According to CHGNet 0.3.0 (machine-learned potential), Ca$_{2}$Cu$_{6}$P$_{5}$ [I4/mmm] (under biaxial strain of -2.4% in the (001) plane) has a volume of 15.0 Å³/atom.
At the r²SCAN+rVV10 level, Zr$_{4}$HfSiN$_{2}$ [P$\bar{6}$m2] shows a volume of 16.5 Å³/atom.
At the MACE-MPA-0 (machine-learned potential) level, GdCoAl$_{2}$ [Cmmm] shows a volume of 18.5 Å³/atom.
According to HSE06 hybrid DFT, VAu$_{3}$ [P6$_{3}$/mmc] (remark: not the ground state) has a volume of 17.3 Å³/atom.
At the r2SCAN meta-GGA level, CaY$_{2}$TiP$_{4}$ [P2/m] shows a volume of 21.1 Å³/atom.
According to DFT (PBEsol), MnNi$_{6}$Ga [P$\bar{6}$m2] has a volume of 10.9 Å³/atom.
According to DFT (PBEsol), Nb$_{6}$CoRh [P$\bar{4}$m2] has a volume of 16.2 Å³/atom.
At the MEAM (force field) level, SiC (carborundum) [P3m1] (under biaxial strain of +2% in the (11$\bar{2}$0) plane) shows a volume of 10.6 Å³/atom. In the lab, unstrained SiC (24-layer polytype, R3m) shows a volume of 10.37 Å³/atom (diffraction).